DFT results

SnInCa$_2$ (space group P4/mmm, tetragonal) was studied in PBEsol, where its elastic constant C33 equals 71.51 GPa, its elastic constant C44 equals 35.42 GPa, its Poisson's ratio (Hill average) equals 0.228, its longitudinal speed of sound in a polycrystal equals 3.918 km/s, its transverse speed of sound in a polycrystal equals 2.325 km/s and its elastic Debye temperature equals 255.9 K.
Within r2SCAN, SnInSrH (space group P3m1, trigonal) is found to have an energy of formation of -0.49 eV per atom.
BaCa2Sb2 (space group P-3m1) was studied in HSE06, where its calculated smallest direct gap equals 2.173 eV.
SnLa$_2$Se$_4$ (space group C2/m, monoclinic) (in the unit cell of Y$_2$SnSe$_4$) was studied in HISS+SOC, where its calculated band gap equals 1.22 eV.
ZnHOF (space group Pmn2$_1$, orthorhombic) was studied in SevenNet-0 (machine-learned potential), where its volume equals 9.5 Å³ per atom. When ZnHOF (Pnma) is measured, the volume is 9.38 Å³/atom (diffraction).
Within PBEsol, CsRbLi2Zn2O4 (space group C222) (-2% uniaxial strain along [001]) is found to have a lowest optical phonon at the zone centre (negative if imaginary) of 45.45 cm⁻¹, a mean electronic relative permittivity of 3.767 and a long-wavelength refractive index (mean over directions) of 1.941.
Within GW (G0W0@HSE06), WZ indium arsenide (-1.6% [0001] uniaxial strain) is found to have a calculated smallest direct gap of 0.649 eV. In experiments on InAs (wurtzite, P63mc), the band gap is 0.44 eV (nanostructure, 300 K, polarized photocurrent spectroscopy).
Within PBEsol+DMFT, LaBiTiAlO6 (space group R3) is found to have a largest lasting moment of a d shell in the paramagnet of 0.919 μB and a largest instantaneous moment of a d shell of 1.334 μB.
Within PET-OMAD-S (machine-learned potential), InPO4 (space group I41/amd) is found to have a lowest optical phonon at the zone centre (negative if imaginary) of 94.65 cm⁻¹, a mean lattice thermal conductivity at 300 K of 6.919 W/(m K), a lattice thermal conductivity across the c axis at 300 K of 6.094 W/(m K), a lattice thermal conductivity along the c axis at 300 K of 8.567 W/(m K) and a mean lattice thermal conductivity at 300 K with a single isotope of each element of 6.928 W/(m K).
MnLa$_3$N (space group P4/mmm, tetragonal) was studied in PBEsol+SOC, where its calculated band gap equals 0.00 eV.
β-tellurium trioxide ((11$\bar{2}$0) biaxial strain, ε = -3%) was studied in PBEsol, where its static permittivity equals 14.2.
PbPt$_3$Ti$_3$Si$_2$ (space group Imm2, orthorhombic) was studied in sX-LDA, where its calculated band gap equals 0.90 eV.
SnCdLi$_2$Te$_4$ (space group I$\bar{4}$2m, tetragonal) was studied in PBEsol, where its energy of formation equals -0.51 eV per atom.
Within PBEsol, ScInLi$_2$Se$_3$S (space group P1, triclinic) is found to have a hole mass (harmonic mean over directions) of 1.089 m_e, a shear modulus (Hill average) of 10.36 GPa, a Young's modulus (Hill average) of 28.20 GPa, a Poisson's ratio (Hill average) of 0.361 and a longitudinal speed of sound in a polycrystal of 3.597 km/s.
Within MACE-MPA-0 (machine-learned potential), Ni$_5$Ta (space group Cmmm, orthorhombic) is found to have a bulk modulus of 212 GPa.
Within r2SCAN, ScPS2Se2 (space group C2) (remark: doubtful) is found to have a static permittivity of 13.7.